First-principles data

Compound, Space group, System, expt., Method, Remark, Result
SrZnO2 (100) surface, "Pnma, no. 62", 8.7 Å thick film, "SrZnO2 (Pnma): band gap = 3.95 eV (nanostructure, optical absorption edge)", DFT (LDA), "doubtful: the cells may differ in a second way, such as a distortion that only some of them made, so their differences needn't come from the stated change", calculated min. direct gap 1.444 eV
monoclinic ZrO2, "P2_1/c, no. 14", "substitutional Ni impurity at the Zr site, site fraction 1/8", "undoped ZrO2 (monoclinic, P21/c): band gap = 5.83 eV (direct)", RS-DDH, doubtful, calculated max. energy gap near E_F 2.741 eV